First-principles data

| Crystal | Space group | Case | Method | Cell volume per atom [Å^3/atom] | experiment |
|---|---|---|---|---|---|
| trigonal TaNbSi | P3m1 | - | PW91 | 17.8 | - |
| PbF2 | Fm-3m | at 20 GPa | PBEsol | 14.3 | PbF2 (Fm-3m) at ambient pressure: volume 18.02 Å³/atom (diffraction) |
| cubic Ba3CdF8 | Pm-3m | - | PBEsol | 17.5 | - |
| L21 HfPd2Al | - | - | r²SCAN | 16.2 | - |
| AlBN2 | P3m1 | -1.5% uniaxial strain along [1-100] | PBE | 8.3 | - |
| wurtzite InN | P6_3mc | - | GFN1-xTB (tight binding) | 17.4 | volume 15.39 Å³/atom (diffraction) |
| rhombohedral SrHgO2 | R-3m | - | MACE-MPA-0 (machine-learned potential) | 21.2 | SrHgO2 (P3221): volume 20.14 Å³/atom (diffraction) |
| cubic GaSb | - | at 1 GPa | LDA | 27.6 | - |
| B3 BeTe | - | +1.5% biaxial strain in the (001) plane | GFN1-xTB (tight binding) | 21.8 | - |
| fcc Ir | Fm-3m | - | PBEsol | 14.1 | volume 14.15 Å³/atom (diffraction) |
| cubic ordered HgSe0.25S0.75 | P-43m | - | Stillinger-Weber (force field) | 25.8 | - |
| CsCl-type LaZn | Pm-3m | - | PBEsol | 25.1 | volume 26.37 Å³/atom (diffraction) |
| antifluorite Be2C | - | -0.8% biaxial strain in the (001) plane | PBE | 6.7 | unstrained Be2C (Fm-3m): volume 6.77 Å³/atom (diffraction) |
| hexagonal ZrP2 | P6/mmm | - | CHGNet 0.3.0 (machine-learned potential) | 16.0 | ZrP2 (Pnma): volume 16.69 Å³/atom (diffraction) |
| Heusler ScPd2Sn | - | - | rev-vdW-DF2 | 17.9 | volume 17.19 Å³/atom (diffraction) |
| tetragonal TaN | I4_1md | - | PBEsol | 10.7 | TaN (P6/mmm): volume 11.31 Å³/atom (diffraction) |